LiPt3B (P-62m): calculated and measured properties

Volume
- experiment: 13.63 Å³/atom (diffraction)
- calculated, r²SCAN: 13.77 Å³/atom
- calculated, PBEsol: 13.59 Å³/atom
- calculated, PBE: 14.05 Å³/atom